Computed values

Within LDA, a neutral missing Si atom in cubic SrCaSi (F-43m) (24-atom simulation cell, with respect to the elemental phases) (remark: doubtful: it includes the strain energy of another functional's geometry) is found to have a defect formation energy of 1.75 eV. A (10-10) slab of hexagonal Sc3MnAl3Si2 (P-62m) (d_slab = 5.7 Å) was studied in HSE06 (remark: not the ground state), where its density of states within about 0.2 eV of the Fermi level equals 0.344 states/eV per atom, its spin polarisation near the Fermi level equals -39.12 % and its largest spin moment on one atom equals 3.714 μB. tetragonal Ni6AgBi (P4/mmm) was studied in WC, where its density of states within about 0.4 eV of the Fermi level equals 1.453 states/eV per atom, its spin polarisation near the Fermi level equals -16.92 % and its largest spin moment on one atom equals 0.171 μB. A neutral missing K atom (8-fold site) in tetragonal K3CrO8 (I-42m) (24-atom simulation cell, with respect to the elemental phases) was studied in SCAN (remark: doubtful: it includes the strain energy of another functional's geometry), where its defect formation energy equals 4.11 eV. Within PBEsol, a (311) slab of cubic Mg2Si (Fm-3m) (d_slab = 11.4 Å) is found to have a work function of 3.65 eV. Within rev-vdW-DF2, monoclinic Cu4Sb4Se3STe4 (Pm) is found to have an energy of mixing from CuSbSeTe and CuSbSTe in the R-3m structure of 0.297 meV/atom. Within PET-OMAD-S (machine-learned potential), a (100) slab of orthorhombic AuSn (Pnma) (d_slab = 17.3 Å) is found to have a surface energy of 0.71 J/m2. Within HSE06, the neutral Rb self-interstitial in rhombohedral RbHS (R3m) (simulation box of 36 atoms) is found to have a calculated widest gap near the Fermi level of 3.410 eV, a calculated gap between filled and empty levels of 0.363 eV and a largest spin moment on one atom of 0.076 μB. Within HSE06, a neutral Pt antisite on the Zr site in orthorhombic ZrPtGa2 (Pnma) (simulation box of 32 atoms) is found to have a density of states within about 0.4 eV of the Fermi level of 0.262 states/eV per atom. Within PBEsol, a Co-for-Al substitution in orthorhombic AgAlO2 (Pna21) (1 out of 8) is found to have a net spin moment of the cell of 4.074 μB and a largest spin moment on one atom of 2.715 μB. In experiments on undoped Pb3O4 (P42/mbc), the band gap is 2.1 eV (powder, optical). A Mn-for-Pb substitution (site 2 of 2) in orthorhombic Pb3O4 (Pbam) (1 out of 12) was studied in HSE06 (remark: doubtful: the moment doesn't fit the electron count, so bands are partly filled on this k-mesh), where its calculated widest gap near the Fermi level equals 1.361 eV, its calculated gap between filled and empty levels equals 0.000 eV, its net spin moment of the cell equals 4 μB and its largest spin moment on one atom equals 3.689 μB. Within PBEsol, tetragonal ordered Ta0.75Nb0.25Cr2 (P-4m2) is found to have an energy of formation of -0.10 eV/atom. The (100) surface of Si2GeSn (Ama2) (10.0 Å film, hydrogen-capped) was studied in TPSS, where its electron affinity equals 3.65 eV. A (10-10) slab of RhPdAs (thickness ≈ 11 Å, indices referred to the ordered cell, Pt substituted for the outermost Pd) was studied in SOGGA, where its density of states within about 0.2 eV of the Fermi level equals 0.410 states/eV per atom. A (010) slab of monoclinic Ba2SiO4 (P21/m) (d_slab = 5.7 Å) was studied in HLE16, where its electron affinity equals 1.38 eV. A (11-20) slab of hexagonal BaAgP (P63/mmc) (d_slab = 11.1 Å) was studied in HSE06, where its calculated smallest direct gap equals 0.811 eV. BaAs3 (C2/m) was studied in HSE06, where its calculated band gap equals 0.98 eV. A (11-20) slab of trigonal In2AlNAs2 (P3m1) (d_slab = 3.9 Å) was studied in HSE06, where its ionization energy equals 5.93 eV. Within r2SCAN, a vanadium-for-Re substitution in rhombohedral Li2ReO3 (R-3c) (1 out of 8) is found to have a density of states within about 0.4 eV of the Fermi level of 0.179 states/eV per atom, a spin polarisation near the Fermi level of 74.87 %, a net spin moment of the cell of 21.98 μB and a largest spin moment on one atom of 1.750 μB. Within PBEsol, an In-for-Al substitution in orthorhombic Hf3AlN (Cmcm) (1 out of 6) is found to have a density of states within about 0.4 eV of the Fermi level of 0.503 states/eV per atom. tetragonal RhNi2Zn3 (P4/mmm) was studied in MACE-MPA-0 (machine-learned potential), where its shear modulus (Hill average) equals 55.18 GPa, its Young's modulus (Hill average) equals 147.0 GPa, its elastic constant C11 equals 170.9 GPa, its elastic constant C12 equals 134.5 GPa, its elastic constant C13 equals 127.3 GPa and its elastic constant C33 equals 190.4 GPa. Within PBEsol+D3, a (110) slab of monoclinic CsLiPbSe2 (C2/m) (d_slab = 8.6 Å) is found to have an ionization energy of 3.95 eV. Re substituting for Zn in ilmenite-type ZnTiO3 (R-3) (1 in 8) was studied in PBEsol, where its net spin moment of the cell equals 1 μB and its largest spin moment on one atom equals 0.706 μB. tetragonal Li4AlGa3Se8 (I-4m2) was studied in MS-B86bl, where its mean electron mass equals 0.20 m_e. Within r2SCAN, trigonal CuPdAu7 (P312) is found to have a calculated band gap of 0.00 eV. Within SevenNet-0 (machine-learned potential), hexagonal Gd3Ag3Si2Ge (P-62m) is found to have an energy of formation of -0.62 eV/atom. A (110) slab of tetragonal V3Ni2 (I4/mmm) (d_slab = 7.0 Å) was studied in MACE-MPA-0 (machine-learned potential), where its surface energy equals 2.58 J/m2. Within mBEEF, a neutral Pd antisite on the Sn site in tetragonal FePd9Sn2 (P4/mmm) (24-atom simulation cell, with respect to the elemental phases) (remark: doubtful: it includes the strain energy of another functional's geometry) is found to have a defect formation energy of 2.11 eV. The neutral H interstitial in cubic CaPt4Ag (F-43m) (24-atom simulation cell, with respect to the elemental phases) was studied in r2SCAN, where its defect formation energy equals 0.34 eV. Within HSE06+D3, a 2D sheet of trigonal BiSeBr (P3m1) (4-layer slab) is found to have a cleavage energy of 0.20 J/m2. Within PBEsol, ScNbO4 (Cmcm) is found to have an onset of strong absorption (10 per μm) of 4.410 eV, a reflectance at 589 nm of 14.67 %, a refractive index at 589 nm of 2.242, an extinction coefficient at 589 nm of 0.000, a refractive index at 193 nm of 2.231 and an extinction coefficient at 193 nm of 1.369. A Sn-for-Ga substitution in chalcopyrite AgGaSe2 (1 out of 8) was studied in PET-OMat-S+D3(BJ) (machine-learned potential), where its substitution energy equals 1.08 eV.